{"formula": "Na2Mg2(SO4)3", "sg": "P213", "xc": "HSE06", "calculated direct gap E_g^dir [eV]": 6.94}
{"formula": "wurtzite indium phosphide", "sg": "P6₃mc, No. 186", "experiment": "InP (P63mc): band gap 1.42 eV (nanostructure, 300 K, photoluminescence)", "xc": "r2SCAN", "calculated direct gap E_g^dir [eV]": 1.10}
{"formula": "germanium dioxide", "sg": "Fdd2, No. 43", "experiment": "GeO2 (rutile, P42/mnm): band gap 4.68 eV (10 K, optical absorption)", "xc": "HSE06", "calculated direct gap E_g^dir [eV]": 5.35}
{"formula": "KPaO3", "sg": "Pm-3m", "xc": "HSE06", "calculated direct gap E_g^dir [eV]": 5.36}
{"formula": "Li₄VO₄F", "sg": "Cc, No. 9", "xc": "HSE06", "calculated direct gap E_g^dir [eV]": 5.81}
{"formula": "B1 magnesium oxide", "experiment": "band gap 7.7 eV (approximate)", "xc": "HSE06", "calculated direct gap E_g^dir [eV]": 6.54}
{"formula": "HgZnSeS", "sg": "R3m, No. 160", "xc": "r2SCAN", "calculated direct gap E_g^dir [eV]": 0.22}
{"formula": "Ca₄Al₂Si₂O₁₁", "sg": "C2/c, No. 15", "xc": "HSE06", "calculated direct gap E_g^dir [eV]": 6.18}